Sr2Nb2O7 (Cmc21): calculated and measured properties

### Static dielectric constant
| source | value | notes |
|---|---|---|
| HSE06 hybrid DFT | 54.7 | calculated |
| DFT (PBEsol) | 54.04 | calculated |
| DFT-LDA | 47 | calculated |
| r2SCAN+rVV10 | 43.5 | calculated |
| r2SCAN meta-GGA | 48.7 | calculated |
| r2SCAN+D4 | 46 | calculated |
| HSEsol | 48.7 | calculated |
| B3LYP | 63.5 | calculated |
| DFT (PBE) | 78.7 | calculated |
| revPBE+D3 | 53 | calculated |
| PBE0 | 54.6 | calculated |
| r2SCAN0 | 44 | calculated |
| r2SCAN+D3 | 44.3 | calculated |
| r2SCANh | 46.5 | calculated |
| lab | 48 | at 10 kHz |

### Band gap
| source | value | notes |
|---|---|---|
| r2SCAN+D4 | 3.22 eV | calculated |
| DFT-LDA | 2.62 eV | calculated |
| HSE06 hybrid DFT | 4.20 eV | calculated |
| r2SCAN+rVV10 | 3.21 eV | calculated |
| DFT (PBEsol) | 2.64 eV | calculated |
| PBE0 | 5.00 eV | calculated |
| DFT (PBE) | 2.70 eV | calculated |
| B3LYP | 4.56 eV | calculated |
| GW (G₀W₀@r2SCAN) | 4.38 eV | calculated |
| revPBE+D3 | 2.87 eV | calculated |
| HISS | 4.92 eV | calculated |
| r2SCAN meta-GGA | 3.21 eV | calculated |
| an optimally tuned hybrid with spin-orbit coupling | 4.75 eV | calculated |
| r2SCAN+D3 | 3.22 eV | calculated |
| lab | 4.0 eV | layered perovskite |
| lab | 3.9 eV | layered perovskite |
| lab | 4.1 eV | (110) layered perovskite |

### Highest zone-center phonon (calculated without LO-TO splitting)
| source | value | notes |
|---|---|---|
| SevenNet-0 (machine-learned potential) | 840.2 cm⁻¹ | calculated |
| r2SCAN meta-GGA | 859 cm⁻¹ | calculated |
| r2SCANh | 877 cm⁻¹ | calculated |
| DFT (PBEsol) | 844.5 cm⁻¹ | calculated |
| HSE06 hybrid DFT | 881.7 cm⁻¹ | calculated |
| lab | 864.9 cm⁻¹ | 300 K, Raman scattering |